DFT results

Experimentally, undoped BeSe (adamantine, F-43m) has a band gap of 4.3 eV (300 K). We ran HSE06+D3(BJ) on I substituting for Se in BeSe (No. 129) (1 in 16) and found that its calculated width of the largest electronic gap close to EF is 3.215 eV and its calculated highest occupied to lowest unoccupied eigenvalue gap is 0.000 eV. When the Ga3Pd (100) surface (No. 63) (8.5 Å film) is calculated with optB88-vdW, the vacuum work function is 4.16 eV. We ran HSE06 on Se substituting for As in NiCs2As2 (No. 15) (1 in 12) and found that its a-axis lattice constant is 7.327 Å, its lattice parameter b is 14.65 Å, its unit-cell edge length c is 6.102 Å, its average distance from the impurity site to the 3 nearest atoms is 2.581 Å and its relative change in volume per atom is -0.107 %. We ran DD-r2SCANH on Sn substituting for Al in AlCd2LiSe4 (No. 82) (1 in 5) and found that its calculated width of the largest electronic gap close to EF is 1.549 eV, its calculated highest occupied to lowest unoccupied eigenvalue gap is 0.824 eV, its net spin magnetic moment per cell is 1 μB and its max. atomic spin moment ms is 0.166 μB. When Al8C3N4 (No. 166) is calculated with optPBE-vdW, the density of electronic states g(E) within roughly 0.4 eV on either side of the Fermi level is 0.086 states/eV per atom. When the RhLaSiN (100) surface (No. 129) (4.0 Å film) is calculated with PBEsol, the density of electronic states g(E) within roughly 0.2 eV on either side of the Fermi level is 0.523 states/eV per atom. We ran r2SCAN+SOC on the (010) surface of Sr2AgAl (P21/m) (7.0 Å film) and found that its vacuum work function is 2.82 eV. When Li3NaO4 (No. 12) is calculated with SevenNet-l3i5 (machine-learned potential), the volume is 10.3 Å³ per atom. When the Pt3HfMg2 (10-10) surface (No. 164) (3.9 Å film) is calculated with r2SCAN, the average nearest-neighbor distance is 2.578 Å, the height difference between the highest and lowest nuclei in the film is 2.968 Å and the min. internuclear distance is 2.515 Å. When Al2NiIr2Ru3 (No. 123) is calculated with r2SCAN+rVV10, the formation energy is -0.29 eV atom⁻¹. We ran PBEsol on the Pb8Te (001) surface (No. 139) (5.0 Å film) (remark: doubtful) and found that its vacuum work function is 3.64 eV. When a (100) slab of ZrS (about 9 Å thick, with Se for the outermost S) is calculated with TM, the vacuum work function is 3.54 eV. We ran PBEsol on the ZnY5 (110) surface (No. 123) (10.0 Å film) and found that its density of electronic states g(E) within roughly 0.2 eV on either side of the Fermi level is 1.673 states/eV per atom. We ran HSE06 on a neutral H interstitial defect in BiMnNa (No. 129) (24-atom cell) and found that its calculated width of the largest electronic gap close to EF is 0.360 eV and its calculated highest occupied to lowest unoccupied eigenvalue gap is 0.000 eV. When a (010) slab of Ga2PAs (about 14 Å thick ({11-20} on the underlying hexagonal axes)) is calculated with HSE06, the E_vac − E_CBM is 4.14 eV. We ran HSE06 on the Ru3WTi4 (110) surface (No. 123) (10.8 Å film) and found that its calculated energy band gap is 0.00 eV. When the PtTa5 (110) surface (No. 12) (9.5 Å film) is calculated with r2SCAN+SOC, the density of electronic states g(E) within roughly 0.2 eV on either side of the Fermi level is 0.757 states/eV per atom. When WCr3Al2C2 (P3m1) is calculated with HSE06, the calculated energy band gap is 0.00 eV. When the Zn2Au2YMg (11-20) surface (No. 164) (6.7 Å film) is calculated with HSEsol, the vacuum work function is 4.17 eV. We ran LDA on the CoLa2Si (11-20) surface (No. 160) (6.1 Å film) and found that its density of electronic states g(E) within roughly 0.2 eV on either side of the Fermi level is 1.138 states/eV per atom. When NbSrNO2 (No. 108) is calculated with PBEsol, the formation energy is -2.41 eV atom⁻¹. We ran HSE06+D3(BJ) on TiHf2Te9 (No. 2) and found that its density of electronic states g(E) within roughly 0.4 eV on either side of the Fermi level is 0.259 states/eV per atom. When the neutral As vacancy (site 1 of 2) in CdAs2 (No. 33) (24-atom cell, Cd-rich) is calculated with PBEsol, the defect formation energy is 1.64 eV. We ran PBEsol on the Ga2InB2P5 (11-20) surface (No. 160) (3.6 Å film) and found that its E_vac − E_CBM is 4.03 eV. When the (010) surface of InAl3P4 (Cm) (3.9 Å film) is calculated with HISS, the VBM depth below vacuum is 6.65 eV. When a (110) slab of AlPdZr2 (about 11 Å thick, with Si for the outermost Al) is calculated with HSE06, the calculated energy band gap is 0.00 eV. Experimentally, UV2O6 (P-31m) has a = 4.986, c = 4.755 Å (diffraction). When UV2O6 (P-31m) is calculated with PBEsol, the a-axis lattice constant is 4.927 Å, the unit-cell edge length c is 4.808 Å, the ρ_calc is 7.162 g/cm3, the average nearest-neighbor distance is 1.969 Å and the min. internuclear distance is 1.946 Å. In the lab, undoped InSe (P-6m2) shows a band gap of 1.31 eV (4 K, near-band-edge photoluminescence peak). When Mn substituting for In (site 1 of 2) in epsilon-InSe (P-6m2) (1 in 16) is calculated with HSE06+D3(BJ), the calculated width of the largest electronic gap close to EF is 0.609 eV, the calculated highest occupied to lowest unoccupied eigenvalue gap is 0.083 eV, the net spin magnetic moment per cell is 4 μB and the max. atomic spin moment ms is 4.337 μB. We ran PBEsol on Sn substituting for Mn in B2 MnNi (1 in 16) (remark: doubtful) and found that its net spin magnetic moment per cell is 63.71 μB. When HfZrN (P3m1) is calculated with PBEsol, the density of electronic states g(E) within roughly 0.2 eV on either side of the Fermi level is 0.932 states/eV per atom, the average band velocity magnitude at EF is 2.726 10⁵ m/s, the G_Hill is 63.57 GPa, the Young's modulus (Voigt–Reuss–Hill average) is 169.5 GPa, the C11 is 332.0 GPa and the C12 is 69.12 GPa. When ScAl2B3N6 (P31m) is calculated with PBEsol, the ρ_calc is 3.391 g/cm3, the average nearest-neighbor distance is 1.654 Å, the a-axis lattice constant is 5.078 Å, the unit-cell edge length c is 4.723 Å, the average distance from Al to its 4 nearest neighbors is 1.819 Å and the average distance from Sc to its 4 nearest neighbors is 2.017 Å. When Sn substituting for Si in Cr3Si (No. 223) (1 in 8) is calculated with PET-MAD-S 1.6 (machine-learned potential), the ΔE_sub is 3.09 eV.